Calculated properties

1. monoclinic ordered Ga0.2Al0.8P0.4As0.6 (No. 8), Ge replacing Al (site 3 of 4), 1 out of 12: r2SCAN+D3(BJ)-ATM theoretical largest gap near EF 1.517 eV, theoretical gap between the highest occupied and lowest unoccupied levels 0.000 eV
2. tetragonal RhCo5Al6 (No. 123), In replacing Al (site 1 of 3), 1 out of 24: PET-OMat-S (machine-learned potential) substitution energy 2.02 eV
3. trigonal Pt2Ge (No. 157): BEEF-vdW N(E) within ~0.4 eV of EF 0.236 states/eV per atom
4. rhombohedral CaScAu4Al2 (No. 166), neutral vacancy on the Au sublattice (10-fold site), 32-atom supercell: DFT-r2SCAN N(E) within ~0.4 eV of EF 0.390 states/eV per atom
5. rhombohedral HgGe2S2 (No. 166): DFT-r2SCAN formation enthalpy -0.19 eV per atom
6. HfCrAs (P-62m): DFT-HSE06 volume 15.3 Å^3/atom
7. tetragonal BaMgRu2O8 (No. 82): DFT-r2SCAN formation enthalpy -1.57 eV per atom
8. trigonal CsMnO6At (No. 149), neutral Cs interstitial, 27-atom supercell: revM06 (remark: doubtful) theoretical largest gap near EF 1.761 eV
9. orthorhombic Co6Ni3Cu(010) slab (No. 38), 12.3 Å thick film: DFT-PBEsol E_surf 2.94 J m-2
10. monoclinic BaSF (No. 12), La replacing Ba, 1 out of 8: DD-RSH-CAM theoretical largest gap near EF 3.228 eV, theoretical gap between the highest occupied and lowest unoccupied levels 3.228 eV, net spin magnetic moment per cell 1 μB, max. atomic spin moment ms 0.333 μB; vs experimental value: undoped BaSF (C2/m): band gap = 2.7 eV (optical reflectance)
11. Pt2Pd7 (P-62m), neutral Pt vacancy, 27-atom cell, Pd-rich: r2SCAN+SOC (remark: doubtful: it includes the strain energy of another functional's geometry) E_form 1.38 eV
12. NbRuCo (P63/mmc), (11-20) surface, 8.4 Å film: HISS N(E) within ~0.2 eV of EF 0.507 states/eV per atom
13. tetragonal BaNbRhAs2(100) slab (No. 119), 12.2 Å thick film: DFT-PBEsol N(E) within ~0.2 eV of EF 0.592 states/eV per atom
14. monoclinic WMo2Al8 (No. 12): DFT-r2SCAN shortest interatomic distance d_min 2.543 Å
15. MgNi (P63/mmc): DFT-HSE06 N(E) within ~0.4 eV of EF 0.434 states/eV per atom
16. monoclinic RbH4VO2F4 (No. 15), neutral vacancy on the O sublattice, 24-atom supercell, referenced to the pure elements: r2SCAN-L (remark: doubtful: it includes the strain energy of another functional's geometry) E_form 3.84 eV
17. tetragonal mercuric iodide (No. 141), nanosheet, 2L: PBEsol+D3(BJ) electron affinity 4.65 eV
18. tetragonal MgSc2RuC (No. 123), neutral vacancy on the Sc sublattice, 30-atom supercell: GAM N(E) within ~0.4 eV of EF 0.506 states/eV per atom
19. tetragonal ordered Cs0.5Rb0.5HCl2 (No. 97): HISS+SOC effective mass of electrons 0.44 m0
20. triclinic KAgCdSe2 (No. 2), Bi replacing Se, 1 out of 12: SOGGA11 net spin magnetic moment per cell 0.999 μB, max. atomic spin moment ms 0.227 μB
21. tetragonal Mg2Hf2Ti(110) slab (No. 139), 4.2 Å thick film: r2SCAN+SOC (remark: doubtful: it includes the strain energy of another functional's geometry) E_surf 1.45 J m-2
22. monoclinic Pb2PdCl6 (No. 14): evGW0@r2SCAN theoretical largest gap near EF 3.706 eV, theoretical gap between the highest occupied and lowest unoccupied levels 3.706 eV
23. GdRu4Sn6 (I-42m), (100) surface, 10.2 Å film: DFT-HSE06 (remark: doubtful: it includes the strain energy of another functional's geometry) E_surf 1.68 J m-2
24. monoclinic Ba2Sr6Ca(110) slab (No. 12), 10.8 Å thick film: r2SCAN+SOC N(E) within ~0.2 eV of EF 1.466 states/eV per atom